Computed values

According to LDA, monoclinic Ni₆Pt(100) surface (C2/m) (14.9-Å-thick slab) has a work function of 5.1 eV.

According to GGA-PBEsol, hcp hafnium metal(101̄0) surface (5.5-Å-thick slab) has a work function of 4.0 eV. As measured, Hf (P63/mmc) has a work function of 3.9 eV (commercially pure, 0.2-3% Zr).

At the r²SCAN level, the (11-20) surface of Nb2SC MAX phase (P63/mmc) (8.2 Å film) shows a work function of 4.0 eV.

At the r²SCAN level, B2 nickel monoaluminide(110) surface (12.1-Å-thick slab) shows a work function of 4.9 eV. As measured, it has a work function of 4.8 eV (single crystal, (110) face).

At the GGA-PBE level, MnP-type nickel monosilicide(001) surface (11.0-Å-thick slab) shows a work function of 4.4 eV. When NiSi (Pnma) is measured, the work function is 4.82 eV.

At the GGA-PBEsol level, orthorhombic AgSi₄(100) surface (Fmmm) (9.8-Å-thick slab) shows a work function of 4.6 eV.

According to r²SCAN, MnP-type platinum monosilicide(010) surface (3.6-Å-thick slab) has a work function of 5.2 eV. Experiment gives PtSi (Pnma) a work function of 5.4 eV (300 K).

According to GGA-PBEsol, orthorhombic CoFe₃NiPd(010) surface (Amm2) (7.3-Å-thick slab) has a work function of 4.7 eV.

According to GGA-PBE, D022 Ni₃V(100) surface (7.1-Å-thick slab) has a work function of 4.7 eV.

According to GGA-PBEsol, orthorhombic Cu₂Ni(100) surface (Immm) (6.2-Å-thick slab) has a work function of 4.6 eV.

According to GGA-PBE, the (100) surface of WTi5C6 (C2/m) (19.2 Å film) has a work function of 4.1 eV.

At the GGA-PBE level, the (111) surface of Mn (Fm-3m) (10.1 Å film) (remark: doubtful) shows a work function of 5.1 eV. In experiments on Mn (I-43m), the work function is 3.76 eV (photoelectric).